Simulation summary

| crystal | symmetry | case | functional | remark | result | measured |
|---|---|---|---|---|---|---|
| InAlO3 | R32 | - | SevenNet-l3i5+D3(BJ) (machine-learned potential) | - | energy of formation -2.29 eV/atom | - |
| titanium chromium carbide (TiCrC2) | R-3m | (11-20)-oriented surface, film thickness 5.9 Å | DFT-PBEsol | doubtful | mean distance to the nearest neighbour 1.946 Å; distance between the film's outermost nuclei 4.497 Å; shortest distance between two atoms 1.859 Å | - |
| cubic Laves phase MgZn2 | - | titanium incorporated on the magnesium sublattice, substituted fraction x = 1/8 | DFT-PBEsol | - | substitution energy -0.18 eV | - |
| rock-salt ZrN | Fm-3m | (001) surface, 20.5 Å film | MACE-MPA-0 (machine-learned potential) | - | surface energy 1.40 J/m2 | - |
| sodium copper fluoride (Na2CuF4) | P2_1/c | (010)-oriented surface, film thickness 13.8 Å | revPBE | - | largest spin moment on one atom 0.717 μB | - |
| Li3PSe3S | Cm | - | DFT (LDA) | - | mean electronic relative permittivity 5.381; long-wavelength refractive index (mean over directions) 2.320 | - |
| InGaTe2 | R-3m | neutral Ga interstitial, 28-atom cell, from the pure elements | DFT-r2SCAN | - | defect formation energy 1.02 eV | - |
| Zn3NiTiSiO8 | R3m | - | CHGNet 0.3.0 (machine-learned potential) | - | transverse speed of sound in a polycrystal 3.070 km/s; elastic Debye temperature 469.8 K | - |
| HfZrO4 | Pc | (010) surface, 15.1 Å film | DFT-PBEsol | - | calculated band gap 3.49 eV | - |
| Ca-Mg compound CaMg2 | P6_3/mmc | neutral magnesium monovacancy (12-fold site), 36-site supercell | DFT-r2SCAN | - | mean outward shift of the defect site's first shell of neighbours 0.010 Å; largest shift of a host atom 0.046 Å | - |
| cadmium manganese chloride (CdMnCl4) | P2/m | ultrathin sheet, 1L | r2SCAN+rVV10 | - | ionization energy 6.97 eV | - |
| 2H-WS2 | P63/mmc | sheet, 5 layers | rev-vdW-DF2 | - | calculated band gap 1.07 eV | WS2 (P63/mmc): band gap 2.73 eV (monolayer, two-photon absorption) |
| Mo4S2SeTe5 | Pm | neutral Te vacancy (site 5 of 5), 24-atom cell, from the pure elements | rev-vdW-DF2 | - | defect formation energy 2.67 eV | - |
| Na3WMo2O6 | C2/m | - | r2SCAN+D3(BJ)-ATM | - | calculated band gap 0.00 eV | - |
| zirconium selenide (ZrSe2) | - | ultrathin sheet | PBE+rVV10L | - | ionization energy 6.30 eV | - |
| ordered TiSi0.5Ge0.5 | - | (100)-cut slab, around 7 Å in thickness, indices relative to the ordered structure's axes | DFT-r2SCAN | - | density of states within about 0.2 eV of the Fermi level 0.612 states/eV per atom | - |
| TiNbO4 | I-4m2 | (100) surface, 5.9 Å film | DFT-PBEsol | - | surface energy 0.81 J/m2 | - |
| Si5C | Imm2 | neutral carbon monovacancy, 30-site supercell | DFT (LDA) | doubtful: the average over energy may be far from the value at the Fermi level itself, and can even change the other way | density of states within about 0.4 eV of the Fermi level 0.131 states/eV per atom | - |
| Ca2Pd3Ge | R-3m | - | DFT-PBEsol | - | lattice constant a 5.567 Å; lattice constant c 12.24 Å | a = 5.619, c = 12.167 Å (single crystal, single-crystal X-ray diffraction) |
| ordered Sn0.25Ge0.25Si0.5O2 | Pm | - | DFT-PBEsol | - | hole mass (harmonic mean over directions) 1.367 m_e | - |
| rhombohedral Sb | R-3m | - | LAK | doubtful | density of states within about 0.4 eV of the Fermi level 0.180 states/eV per atom | - |
| ordered SrZr0.75Ti0.25O3 | Im-3m | - | rigid-ion Morse (force field) | - | volume 13.8 Å³/atom | - |
| PtPdGeSi | Pmn21 | (100) surface, 5.4 Å film | DFT-PBE | - | work function 4.61 eV | - |
| ordered In0.4Al0.6As0.2Sb0.8 | R3m | - | PBE+D3(BJ) | doubtful: it includes the strain energy of another functional's geometry | energy of formation -0.05 eV/atom | - |
| L12 YAl3 | Pm-3m | - | DFT-PBE | - | volume 19.4 Å³/atom | - |
| InGaS2 | P-3m1 | sheet, 3 layers | PBE+D3(BJ) | - | cleavage energy 0.29 J/m2 | - |
| hafnium tungsten carbide (HfWC) | P3m1 | neutral tungsten monovacancy, relative to the pure elements, supercell of 27 atoms | PET-OMat-S (machine-learned potential) | - | defect formation energy 3.68 eV | - |
| ordered Mn3Si0.75Ge0.25 | Pm-3m | - | DFT-PBEsol | doubtful | net moment 0.26 μB/atom | - |
| niobium molybdenum sulfide (NbMoS4) | P-6m2 | neutral oxygen interstitial defect, biaxially strained by +3% in the (0001) plane, supercell of 24 atoms, pure-element chemical potentials | DFT-r2SCAN | doubtful: it includes the strain energy of another functional's geometry | defect formation energy -0.41 eV | - |
| scandium copper gold silicide (Sc3Cu2AuSi3) | Amm2 | - | vdW-DF2 | - | volume 17.4 Å³/atom | - |
| Y-Cu-Er compound YCu2Er | Fm-3m | zinc incorporated on the copper sublattice, substituted fraction x = 1/16 | DFT-PBEsol | doubtful | largest spin moment on one atom 2.534 μB; spin polarisation near the Fermi level -63.13 % | - |
| epsilon-Ti2N | P4_2/mnm | (001)-oriented surface, film thickness 6.0 Å | DFT-PBEsol | - | work function 3.19 eV | - |